Computed values

Compound	Symmetry	Case	Theory	Remark	Result	expt.
rhombohedral RuTlF$_6$	R$\bar{3}$	Ru-site Pd, 1 in every 4 substituted	LC-ωPBE	doubtful: the run may have ended in a false, metastable or unconverged electronic or spin state	calculated largest gap near E$_F$ 3.690 eV; calculated HOMO-LUMO gap 0.000 eV	-
beta-barium orthotitanate	-	-	DD-RSH-CAM	-	calculated largest gap near E$_F$ 7.306 eV; calculated HOMO-LUMO gap 7.306 eV	-
orthorhombic CaLaCuSe$_2$Te	Cmcm	Cu-site Mg, 1 in every 6 substituted	HSE06	-	calculated largest gap near E$_F$ 1.555 eV; calculated HOMO-LUMO gap 0.000 eV	-
orthorhombic SiSSe	Cmmm	Se-site Te, 1 in every 16 substituted	rVV10	doubtful: the cell isn't fully relaxed	calculated largest gap near E$_F$ 1.643 eV; calculated HOMO-LUMO gap 1.643 eV	-
double perovskite Sr$_2$CoTeO$_6$	-	Co-site Sb, 1 in every 4 substituted	HISS	-	calculated largest gap near E$_F$ 2.152 eV; calculated HOMO-LUMO gap 0.000 eV; cell spin magnetic moment 8 μ_B; largest single-site spin moment (m$_{max}$) 2.705 μ_B	-
monoclinic ScAgP$_2$O$_7$	C2	P-site Si, 1 in every 6 substituted	DD-PBE0	-	calculated largest gap near E$_F$ 4.719 eV; cell spin magnetic moment 1 μ_B; largest single-site spin moment (m$_{max}$) 0.410 μ_B	-
cubic Cs$_4$Cl$_3$Br	Pm$\bar{3}$m	neutral Br antisite on the Cl site, 32 atoms per supercell	evGW@r2SCAN	-	calculated largest gap near E$_F$ 7.700 eV; calculated HOMO-LUMO gap 7.700 eV	-
triclinic TiGa$_6$AlAs$_8$	P1	close dopant pair	HISS	-	calculated largest gap near E$_F$ 1.075 eV; calculated HOMO-LUMO gap 1.075 eV; cell spin magnetic moment 2 μ_B; largest single-site spin moment (m$_{max}$) 0.928 μ_B	-
two-layer pseudowollastonite (calcium metasilicate)	-	-	evGW0@r2SCAN	-	calculated largest gap near E$_F$ 7.598 eV; calculated HOMO-LUMO gap 7.598 eV	-
RbH	Pm-3m	neutral Rb vacancy, 32-atom cell	PBEsol	-	calculated largest gap near E$_F$ 2.269 eV; calculated HOMO-LUMO gap 0.000 eV	undoped RbH (Fm-3m): band gap 4.91 eV (powder, optical transmission)
tetragonal MgIn$_2$SnAs$_4$	I$\bar{4}$2m	Mg-site Ag, 1 in every 5 substituted	HSE06	-	calculated largest gap near E$_F$ 0.635 eV; calculated HOMO-LUMO gap 0.000 eV	-
triclinic K$_3$Cd$_3$OCl$_8$	P1	middle dopant–dopant configuration	r2SCAN	doubtful	calculated largest gap near E$_F$ 1.453 eV	-
scheelite-type zirconium silicate	-	Si-site C, 1 in every 4 substituted	r2SCAN	-	calculated largest gap near E$_F$ 4.207 eV; calculated HOMO-LUMO gap 4.207 eV	undoped ZrSiO4 (body-centred tetragonal, I41/amd): band gap 6.5 eV (approximate)
orthorhombic Pb$_3$CdS$_4$	Imm2	neutral S-site vacancy (next to 2 Cd and 3 Pb), 24 atoms per supercell	rVV10	-	calculated largest gap near E$_F$ 0.454 eV; calculated HOMO-LUMO gap 0.454 eV	-
orthorhombic CaFeGaO$_4$	Cmcm	-	r2SCAN	-	calculated largest gap near E$_F$ 2.333 eV; calculated HOMO-LUMO gap 2.333 eV	-
pyrite-type GeN$_2$	-	-	HSE06	-	calculated largest gap near E$_F$ 3.895 eV; calculated HOMO-LUMO gap 3.895 eV	-
monoclinic Ga$_6$NP$_3$As$_2$	Pm	neutral P antisite on the As site (site 2 of 2), 24 atoms per supercell	HSE06	-	calculated largest gap near E$_F$ 0.255 eV; calculated HOMO-LUMO gap 0.255 eV	-
monoclinic PbSn$_2$ZnS$_4$	Cm	neutral S-site vacancy (site 4 of 4), 32 atoms per supercell	HSE06	-	calculated largest gap near E$_F$ 1.014 eV; calculated HOMO-LUMO gap 1.014 eV	-
2H-tungsten diselenide	-	-	HSE06+D3(BJ)	-	calculated largest gap near E$_F$ 1.217 eV; calculated HOMO-LUMO gap 1.217 eV	band gap 1.2 eV (n-type)
BaCuBiSe3	P-1	Co substituting for Cu, 1 in 6	HSE06	-	calculated largest gap near E$_F$ 1.114 eV; calculated HOMO-LUMO gap 1.114 eV; cell spin magnetic moment 2 μ_B; largest single-site spin moment (m$_{max}$) 1.921 μ_B	-
orthorhombic Mg$_2$CdZn$_2$O$_5$	Imm2	Zn-site Mn (site 1 of 2), 1 in every 10 substituted	HSE06	-	calculated largest gap near E$_F$ 1.812 eV; calculated HOMO-LUMO gap 1.812 eV; cell spin magnetic moment 5 μ_B; largest single-site spin moment (m$_{max}$) 4.248 μ_B	-
orthorhombic nickel metavanadate (NiV$_2$O$_6$)	Amm2	vanadium-site Sn (7-fold site), 1 in every 8 substituted	MS-PBEl	doubtful: the moment doesn't fit the electron count, so bands are partly filled on this k-mesh	calculated largest gap near E$_F$ 0.329 eV; calculated HOMO-LUMO gap 0.000 eV	-
InBiTe	Pnma	-	PBE0	-	calculated largest gap near E$_F$ 1.441 eV; calculated HOMO-LUMO gap 1.441 eV	-
cubic Pb$_2$AlTaO$_6$	Fm$\bar{3}$m	-	PBEsol	-	calculated largest gap near E$_F$ 2.615 eV; calculated HOMO-LUMO gap 2.615 eV	-
triclinic Cd$_2$ZnS$_2$Se	P1	Cd-site In (site 4 of 4), 1 in every 8 substituted	HSE06	-	calculated largest gap near E$_F$ 1.484 eV; calculated HOMO-LUMO gap 0.000 eV	-
tetragonal InAl$_4$N$_5$	I$\bar{4}$	N-site O (next to 3 Al and 1 In), 1 in every 20 substituted	HSE06	-	calculated largest gap near E$_F$ 3.540 eV; calculated HOMO-LUMO gap 0.000 eV	Al0.8In0.2N (alloy, P63mc): band gap 4.44 eV (film, in the basal plane, 300 K, spectroscopic ellipsometry)
orthorhombic MgNiO$_2$	Pmmm	Ni-site Fe, 1 in every 8 substituted	PBEsol	doubtful: the moment doesn't fit the electron count, so bands are partly filled on this k-mesh	calculated largest gap near E$_F$ 0.692 eV; calculated HOMO-LUMO gap 0.000 eV	-
Li2SrAsH	Cmcm	-	DD-RSH-CAM	-	calculated largest gap near E$_F$ 2.094 eV; calculated HOMO-LUMO gap 2.094 eV	-
rhombohedral Cd$_2$Zn$_2$SSe$_3$	R3m	Se-site Te (next to 4 Zn), 1 in every 12 substituted	PBEsol+D3(BJ)	-	calculated largest gap near E$_F$ 0.691 eV; calculated HOMO-LUMO gap 0.691 eV	-
Na3TeH	Pm-3m	-	r2SCAN	-	calculated largest gap near E$_F$ 3.383 eV; calculated HOMO-LUMO gap 3.383 eV	-
monoclinic Cd$_5$ZnS$_5$Te	Cm	-	evGW0@PBEsol	-	calculated largest gap near E$_F$ 1.144 eV; calculated HOMO-LUMO gap 1.144 eV	-
KCdCl3	Imma	Zn substituting for Cd, 1 in 6	LDA	-	calculated largest gap near E$_F$ 2.441 eV; calculated HOMO-LUMO gap 2.441 eV	-